Calculated properties

vacancy-ordered double perovskite Rb2WCl6 [Fm-3m], (111) surface, 11.4 Å film by PET-OMAD-S (machine-learned potential) → specific surface energy 0.08 J/m²
GaBNP [P3m1] by DFT (r2SCAN) → largest normal-mode wavenumber at the simulation cell's Brillouin-zone center 868.8 cm^-1
In2PSb, (11-20) film, about 8 Å thick (on the ordered crystal's own axes), with As for the outermost P by DFT-PBE → average nearest-neighbor distance ⟨d<sub>NN</sub>⟩ 2.797 Å, distance between the outermost atomic planes 6.316 Å, nearest-neighbour distance from a substitution site to the rest of the slab 2.724 Å
SnPb<sub>3</sub>Se<sub>2</sub>Te<sub>2</sub> [C2/m], (100) surface plane, 14.4 Å film by DFT-PBE → valence band maximum below the vacuum level 3.92 eV
TaWSi<sub>2</sub>C<sub>4</sub> [P3m1] by DFT (r2SCAN) → density of electronic states g(E) within roughly 0.4 eV on either side of the Fermi level 0.343 states/eV per atom
Cs2AgInCl6 double perovskite [Fm-3m] by DFT-PBEsol → mean atomic volume 27.9 Å^3/atom [lab value: volume 28.68 Å³/atom (213 K, diffraction)]
HgS [P6<sub>3</sub>mc], substitutional bismuth impurity at the sulfur site (site 1 of 2), under +0.75% of biaxial strain in the (0001) plane, 1 in 16 by MS2 (remark: doubtful: the moment doesn't fit the electron count, so bands are partly filled on this k-mesh) → total spin moment per cell 0.653 μ_B, maximum site-projected spin moment 0.154 μ_B
CaCl<sub>2</sub> [Fm-3m], (110) surface plane, 9.4 Å film by rev-vdW-DF2 → E<sub>vac</sub> − E<sub>CBM</sub> 2.08 eV
ScZrGa<sub>2</sub> [Pmmm] by DFT-PBEsol → mean atomic volume 18.1 Å^3/atom
ordered Al<sub>0.5</sub>In<sub>1.5</sub>S<sub>3</sub> [R3] by MACE-MPA-0 (machine-learned potential) → bulk elastic modulus 78 GPa
Cd2SbPS6 [Cm] by PBEsol+D3(BJ) (remark: doubtful: it includes the strain energy of another functional's geometry) → formation energy from the elements -0.38 eV/atom
B1 ZrC by DFT-PBE → a 4.709 Å, crystal density 6.568 g/cc, average nearest-neighbor distance ⟨d<sub>NN</sub>⟩ 2.354 Å, average distance d<sub>avg</sub> from C to the 6 nearest atoms 2.354 Å [lab value: a = 4.698 Å (cubic), density 6730 kg/m³]